DFT results

HSE06 predicts that Ta2W5 (C2/m) has a volume per atom of 16.3 Å³/atom. r2SCAN predicts that a Li2UTe3(010) slab (C2/m) (film thickness 12.7 Å) has a net spin moment of 0.33 Bohr magnetons per atom. PBEsol predicts that the (001) surface of MgRuO4 (P21/c) (7.5 Å film) has a surface energy of 1.18 J/m^2. SCAN+rVV10 gives a film, in (001) orientation, of FeRh2Al8 (approximately 11 Å thick, indexed in the ordered unit cell, with In on the outermost Al sites) (remark: doubtful) an E_vac − EF of 4.53 eV. HSE06 predicts that Au4SnGeSb2 (Imma) has a density of states within about 0.4 eV of the Fermi energy of 0.381 states/eV per atom. WC predicts that Br_Se (site 1 of 4) in Zn3In2Se6 (R3) (1 of 18 replaced) (remark: doubtful: it includes the strain energy of another functional's geometry) has a ΔE_sub of 0.78 eV. PBEsol gives an Au3CuIn(001) slab (P21/c) (film thickness 8.3 Å) (remark: doubtful) a density of states within about 0.2 eV of the Fermi energy of 0.398 states/eV per atom. Experiment gives Ta3B4 (Immm) a volume of 10.30 Å³/atom (diffraction). PBEsol predicts that Ta3B4 (Immm) has a volume per atom of 10.2 Å³/atom.